Computed values

r²SCAN run on CaSmNiO4 (I4mm, no. 107) finished: volume = 11.8 Å³/atom
r²SCAN run on cubic RbCaF3 finished: static permittivity = 13.2
r²SCAN run on ThCo2Ge2 (P4/nmm, no. 129) finished: net moment = 0.00 μB/atom
r²SCAN run on VReCo2B2 (Pmn2_1, no. 31) finished: calculated band gap = 0.00 eV
r²SCAN run on wurtzite-derived BeSiN2 finished: volume = 8.3 Å³/atom; vs experimental value: volume 8.36 Å³/atom (diffraction)
GGA-PBE run on ScZnSi (P6_3/mmc, no. 194) finished: energy of formation = -0.53 eV/atom
r2SCAN+rVV10 run on K3AgTe2 (Ibam, no. 72) finished: energy of formation = -0.88 eV/atom
r²SCAN run on Sc2TiN3 (I4/mmm, no. 139) finished: volume = 10.7 Å³/atom
r²SCAN run on Th2GeO2 (I4/mmm, no. 139) finished: density = 9.80 g/cm³, cohesive energy = 7.07 eV/atom, states at Fermi level = 0.091 per eV per atom
r2SCAN+rVV10 run on Na2S (R3m, no. 160) finished: calculated band gap = 2.87 eV
rev-vdW-DF2 run on SrCaCu2O4 (Amm2, no. 38) finished: volume = 13.5 Å³/atom
r²SCAN run on Li2SiS3 (Imm2) finished: density = 1.99 g/cm³, energy above competing phases = 29 meV/atom, cohesive energy = 3.96 eV/atom; vs experimental value: Li2SiS3 (equilibrium orthorhombic, Cmc21): density 1.97 g/cm³ (calculated from lattice parameters)